Heusler FeCo2Ge (Fm-3m) was studied in HISS, where its magnetic moment equals 1.50 μB/atom. When it is measured, the saturation moment per atom is 1.435 μB (full-Heusler).

Within HSE03, ordered GaAs0.5P0.5 (Pca21) (2 + 2 superlattice) is found to have a calculated band gap of 1.57 eV. Experiment gives GaAs0.5P0.5 (alloy, F-43m) a band gap of 2.0 eV (300 K).

Pd6CoZn (P-3m1) (2 + 2 superlattice) was studied in PBEsol+DMFT, where its calculated band gap equals 0.00 eV.

Within PBEsol, CoIrWMo (P4/mmm) (2 + 2 superlattice) is found to have a formation energy of -0.14 eV/atom.

Cs3RbSn4Sb4 (Cm) was studied in PBEsol, where its electron effective mass equals 0.33 m_e.

YSeS (Pmmn) (2 + 2 superlattice) was studied in PBEsol, where its volume equals 23.2 Å³/atom.

Au2InSn (P-6m2) (3 + 3 superlattice) was studied in HSE06, where its volume equals 22.7 Å³/atom.

GaAg2 (Cmcm) was studied in WC, where its density of states within about 0.4 eV of the Fermi level equals 0.280 states/eV per atom.

Within LDA (VWN), MoZrSe4 (Cm) is found to have a density of states within about 0.4 eV of the Fermi level of 0.611 states/eV per atom.

AlInB4 (Pmma) (2 + 2 superlattice) was studied in PBEsol, where its bulk modulus equals 166 GPa.

Within PBEsol, Zr2Hf2C (P4/mmm) (3 + 3 superlattice) is found to have a density of states within about 0.4 eV of the Fermi level of 1.105 states/eV per atom.

Within HSE06, Cu2SrBaSi4 (C2/m) (2 + 2 superlattice) is found to have a volume of 20.3 Å³/atom.

Within r2SCAN, Au2InSb (Amm2) is found to have a volume of 21.9 Å³/atom.

SrIrO3 (Cmcm) was studied in OFR2, where its density of states within about 0.4 eV of the Fermi level equals 0.470 states/eV per atom, its spin polarisation near the Fermi level equals -7.51 % and its largest spin moment on one atom equals 0.322 μB.

Within PET-MAD-S 1.6 (machine-learned potential), CuNb5 (Cmmm) is found to have a shear modulus (Hill average) of 40.34 GPa, a Young's modulus (Hill average) of 110.6 GPa, a Poisson's ratio (Hill average) of 0.371, a longitudinal speed of sound in a polycrystal of 4.793 km/s, a transverse speed of sound in a polycrystal of 2.170 km/s and an elastic Debye temperature of 283.0 K.

RuFeN4 (P21212) (2 + 2 superlattice) was studied in HSE06, where its formation energy equals 0.45 eV/atom.

Within PET-MAD-S 1.6 (machine-learned potential), HgIn4SeS2 (P2/m) is found to have a volume of 24.4 Å³/atom.

Within HSE06, Au2Ag2Pd (Pmmn) (2 + 2 superlattice) (remark: doubtful) is found to have a density of states within about 0.4 eV of the Fermi level of 0.249 states/eV per atom.

Cu5RhTa2 (Amm2) was studied in PET-OMat-S (machine-learned potential), where its highest zone-centre vibration of the computed cell equals 220.1 cm⁻¹.

An ultrathin sheet of Po2Bi2S (two layers, parallel, Po over S) was studied in HSE06+D3, where its electron affinity equals 4.32 eV.

Rb2KCu3AsP (R3m) was studied in TPSSh, where its calculated band gap equals 1.97 eV.

Within MACE-MPA-0 (machine-learned potential), aluminum monoselenide (Fm-3m) is found to have a formation energy of -0.43 eV/atom.

Within MGGAC, B2AsP (P-4m2) (4 + 4 superlattice) is found to have an onset of strong absorption (10 per μm) of 4.154 eV, a reflectance at 589 nm of 24.52 %, a refractive index at 589 nm of 2.962, an extinction coefficient at 589 nm of 0.001, a refractive index at 193 nm of 5.097 and an extinction coefficient at 193 nm of 2.784.

Within HSE06, GaAgSeS (P-4m2) (2 + 2 superlattice) is found to have a calculated band gap of 1.17 eV. Experiment gives GaAgSeS (alloy, I-42d) a band gap of 2.33 eV (nanostructure, UV-vis absorption edge extrapolation).